## BiNbO4 (bismuth orthoniobate) (Pnna), (0 1 0) surface plane
r2SCAN results
VBM depth below vacuum: 5.56 eV

## ordered Mg0.5Zn0.5Se (I-42d), (1 1 0) surface plane
r2SCAN results
VBM depth below vacuum: 6.25 eV

## zinc-blende gallium monoarsenide, (1 1 0) surface plane
r2SCAN+rVV10 results
VBM depth below vacuum: 5.16 eV
expt.: ionisation energy 5.56 eV (single crystal, (110) face, cleaved surface, photoelectric yield)

## NiTeO4 (P21/c), (1 1 -1) surface plane
r2SCAN results
VBM depth below vacuum: 7.15 eV

## Bi2Pt2O7 (bismuth platinate) (Fd-3m), (1 1 0) surface plane
r2SCAN results
VBM depth below vacuum: 5.04 eV

## Ba5Nb4O15 (P-3m1), (0001) surface plane
r2SCAN results
VBM depth below vacuum: 5.06 eV

## BiGaO3 (Pcca), (010) surface
r2SCAN results
VBM depth below vacuum: 4.88 eV

## SbSiTe3 (R-3), (0001) surface plane
r2SCAN results
VBM depth below vacuum: 5.04 eV

## fergusonite lutetium orthoniobate, (0 1 0) surface plane
r2SCAN results
VBM depth below vacuum: 7.90 eV

## Ti3GeO8 (P2/m), (2 0 1) surface plane
r2SCAN results
VBM depth below vacuum: 7.82 eV

## In2SbP (I-42d), (110) surface
r2SCAN+rVV10 results
VBM depth below vacuum: 5.08 eV

## ilmenite-type zinc metatitanate (R-3), (0001) surface plane
r2SCAN+rVV10 results
VBM depth below vacuum: 6.61 eV

## NiGeTeO6 (P312), (0001) surface plane
r2SCAN+U results
VBM depth below vacuum: 7.23 eV

## chalcopyrite BeSiAs2, (1 1 0) surface plane
r2SCAN+rVV10 results
VBM depth below vacuum: 5.45 eV

## wurtzite-derived Zn2PN3, (1 0 0) surface plane
r2SCAN+rVV10 results
VBM depth below vacuum: 5.36 eV

## zinc-blende gallium monophosphide, (1 1 0) surface plane
r2SCAN+rVV10 results
VBM depth below vacuum: 5.55 eV
expt.: ionisation energy 6.01 eV ((110) face)

## Ruddlesden-Popper dibarium stannate, (0 0 1) surface plane
r2SCAN results
VBM depth below vacuum: 3.84 eV

## Cd2Sn2As3N (C2), (0 0 1) surface plane
r2SCAN results
VBM depth below vacuum: 5.06 eV

## SrCu2S2 (I41/amd), (1 0 0) surface plane
r2SCAN results
VBM depth below vacuum: 4.60 eV